cubic MgZn3S4 in P-43m, -3% biaxial strain in the (001) plane | OFR2 | volume 19.5 Å³/atom
hexagonal Sc3Ir2In3 in P-62m | GGA-PBEsol | volume 19.3 Å³/atom
rhombohedral ZrSn3S8 in R-3m | r2SCAN+D3(BJ) | volume 23.3 Å³/atom
rhombohedral KN3 in R-3m | r²SCAN | volume 20.4 Å³/atom; vs experiment: KN3 (I4/mcm): volume = 16.62 Å³/atom (diffraction)
LiNbO3-type ZnSnO3 | PBEsol+D3(BJ) | volume 11.1 Å³/atom
orthorhombic KBeBr3 in Cmc21 | r²SCAN | volume 30.9 Å³/atom
tetragonal Mn3Ge | N12 (remark: not the ground state) | volume 11.5 Å³/atom
L12 NbAl3 | r2SCAN+rVV10 | volume 15.6 Å³/atom